| compound | symmetry | case | method | remark | result | experiment |
|---|---|---|---|---|---|---|
| DyAs | Fm-3m | - | r2SCAN0 | - | formation energy from the elements -1.92 eV atom⁻¹ | formation enthalpy = -78.1 kcal/mol, or -1.69 eV/atom (NaCl structure) |
| SrSn₂Se₄ | Fdd2, #43 | - | RPBE | it relaxed far from the starting structure | calculated minimum vertical gap between the valence and conduction bands 1.46 eV | - |
| ilmenite sodium bismuthate | - | - | rVV10 | - | formation energy from the elements -1.28 eV atom⁻¹ | - |
| wurtzite-derived zinc silicon nitride | - | - | r2SCAN+rVV10 | - | binding energy per atom relative to free atoms 5.05 eV atom⁻¹ | - |
| P-phase NaNbO3 | Pbcm | - | B3LYP | - | calculated energy band gap 4.23 eV | band gap = 3.26 eV |
| magnesium tetraboride | Pnma, #62 | - | HSEsol | - | calculated minimum vertical gap between the valence and conduction bands 1.16 eV | - |
| Pb₇Bi₄Se₁₃ | C2/m, #12 | - | DFT (LDA) | - | cell volume per atom 27.7 Å3/atom | volume = 28.43 Å³/atom (100 K, diffraction) |
| CuHg(SeO3)2 | P21/c | - | vdW-DF-cx | in its own antiferromagnetic order | net magnetic moment μ 0.00 Bohr magnetons per atom | - |
| Sm-211 (BaSm₂CuO₅) | - | - | revPBE | - | lattice parameter a 12.527 Å; unit cell dimension b 5.832 Å; length of lattice vector c 7.483 Å | a = 12.405, b = 5.744, c = 7.283 Å (diffraction, on the paper's own axes) |
| B2 TiRu | - | - | DFT-PBEsol | - | lattice parameter a 3.046 Å | a = 3.06 Å (CsCl type) |
| cerium vanadate | I4₁/amd, #141 | - | BLYP | - | lattice parameter a 7.487 Å; length of lattice vector c 6.549 Å | a = 7.399, c = 6.496 Å (300 K, powder XRD) |
| rock-salt strontium oxide | Fm3̄m, #225 | - | PET-OMat, harmonic, on a structure that the potential relaxed and DFT didn't | without LO-TO splitting | highest Γ-point phonon frequency 197 cm-1 | highest zone-centre phonon = 224 cm⁻¹ |
| Cd2SnO4 | Pbam | on the r2SCAN structure | DFT-HSE06 | - | calculated energy band gap 2.04 eV | - |
| monoclinic tungsten trioxide | P2₁/c, #14 | - | HSE06+D3 | - | calculated energy band gap 3.06 eV | band gap = 2.6 eV (bulk) |
| D022 NbAl3 | I4/mmm | - | BEEF-vdW | - | lattice parameter a 3.850 Å; length of lattice vector c 8.624 Å | a = 3.844, c = 8.605 Å (D022) |
| antifluorite rubidium sulfide | - | - | DFT-PBEsol | - | lattice parameter a 7.676 Å | a = 7.65 Å (antifluorite) |